First-principles data

Task: estimate the WC result for a (100)-oriented orthorhombic ZrPtSi2 surface [#31] (t_film = 6.1 Å).
Answer: work function 4.18 eV

Q: What does PBE+D3(BJ) give for a 2D form of tetragonal Cu2STe [#99] (3-layer-thick film)?
A: The mean distance to the nearest neighbour is 2.373 Å, the height between the outermost atoms is 14.18 Å and the mean spacing of the layers is 5.460 Å.

Q: What does r²SCAN give for a zinc-on-indium substitution (ZnIn) (site 1 of 2) in trigonal In2GaN3 [#156] (substituted fraction x = 1/8)?
A: The lattice constant a is 3.385 Å, the lattice constant c is 8.396 Å, the mean distance from the doped site to its 4 nearest neighbours is 2.037 Å and the change in volume per atom is -2.425 %.

Task: estimate the PBE+D3(BJ) result for a neutral vacancy on the nitrogen sublattice (VN) in cubic Ge3N4 [#220] (supercell of 28 atoms, under germanium-rich conditions) (remark: doubtful: it includes the strain energy of another functional's geometry).
Answer: formation energy 2.38 eV

Task: estimate the PBE result for a (110) film of Mo (about 9 Å thick, with Ti for the outermost Mo).
Answer: density of states within about 0.2 eV of the Fermi level 1.564 states/eV per atom

Q: What does PBEsol give for neutral interstitial oxygen (O_i) in tetragonal NbO2 [#88] (supercell of 24 atoms, under niobium-rich conditions)?
A: The formation energy is 2.20 eV.

Q: What does PBE give for monoclinic Ni2Pt6GeSi3 [#6]?
A: The volume is 14.6 Å³/atom.

Task: estimate the MACE-MPA-0+D3(BJ) (machine-learned potential) result for wurtzite InN [P63mc].
Answer: volume 15.8 Å³/atom
In the lab, it shows a volume of 15.39 Å³/atom (diffraction).

Q: What does PBE give for a (100)-oriented tetragonal SrHfO3 surface (t_film = 5.8 Å) (remark: doubtful)?
A: The calculated smallest direct gap is 3.617 eV.
Experimentally, SrHfO3 (Pnma) has a band gap of 6.1 eV (film, spectroscopic ellipsometry).

Q: What does PW91 give for a neutral vacancy on the magnesium sublattice (VMg) in beta-Mg2P2O7 [#12] (33 atoms/cell)?
A: The net spin moment of the cell is 2 μB and the largest spin moment on one atom is 0.199 μB.

Task: estimate the r²SCAN result for a film, in (111) orientation, of IrSi2 (thickness ≈ 10 Å).
Answer: calculated band gap 0.00 eV

Task: estimate the LDA result for Mg substituting for Ag in Ti2Ag [I4/mmm] (1 in 9).
Answer: substitution energy 0.33 eV

Task: estimate the LDA result for neutral antisite selenium on the tellurium sublattice (SeTe) (site 2 of 2) in monoclinic Hf2SSeTe2 [#8] (supercell size: 36 atoms, reference: pure elements) (remark: doubtful: it includes the strain energy of another functional's geometry).
Answer: formation energy -0.78 eV

Task: estimate the PBEsol result for a silicon-on-aluminum substitution (SiAl) in hexagonal Cu2InAlO4 [#187] (16.7% Si doping).
Answer: lattice constant a 3.060 Å, lattice constant c 23.22 Å, mean distance from the doped site to its 6 nearest neighbours 1.893 Å and change in volume per atom 0.097 %

Task: estimate the MACE-MPA-0 (machine-learned potential) result for In2MnFeO6 [P-6m2] (remark: not the ground state).
Answer: shear modulus (Hill average) 58.16 GPa, Young's modulus (Hill average) 154.4 GPa, elastic constant C11 220.9 GPa, elastic constant C12 139.4 GPa, elastic constant C13 98.89 GPa and elastic constant C33 226.1 GPa

Task: estimate the r²SCAN result for trigonal NbSi3C4 [#156] (remark: doubtful: the average over energy may be far from the value at the Fermi level itself, and can even change the other way).
Answer: density of states within about 0.4 eV of the Fermi level 0.235 states/eV per atom

Q: What does HSE06 give for a (11-20)-oriented trigonal GeMg2Se3 surface [#164] (t_film = 3.9 Å)?
A: The calculated band gap is 2.96 eV.

Task: estimate the WC result for a neutral Sb vacancy in Sr2SbCl [P3m1] (36-atom cell) (remark: doubtful: a missing or small moment may come from starting with too little spin, or none).
Answer: net spin moment of the cell 0.000 μB and largest spin moment on one atom 0.000 μB

Q: What does PBE give for a germanium-on-aluminum substitution (GeAl) (4-fold site) in monoclinic InGaAl2Se6 [#8] (16.7% Ge doping)?
A: The calculated widest gap near the Fermi level is 0.524 eV and the calculated gap between filled and empty levels is 0.000 eV.

Task: estimate the GFN1-xTB (tight binding) result for orthorhombic InGa5Al2P6Sb2 [#42].
Answer: volume 23.7 Å³/atom

Task: estimate the HSE06@PBE result for a (10-10)-oriented wurtzite ZnO surface [#186] (t_film = 11.4 Å).
Answer: calculated band gap 2.50 eV
In experiments on bulk ZnO (wurtzite, P63mc), the band gap is 3.2 eV.

Task: estimate the PBEsol result for a (010)-oriented FeB-type TiSi surface [#62] (t_film = 7.2 Å).
Answer: surface energy 2.19 J/m2

Task: estimate the PBE+D3(BJ) result for monoclinic YBi2SbS6 [#8].
Answer: mean spacing of the layers 9.064 Å

Q: What does r2SCAN+rVV10 give for a (11-20)-oriented trigonal InGaSb2 surface [#156] (t_film = 8.9 Å)?
A: The ionization energy is 4.97 eV.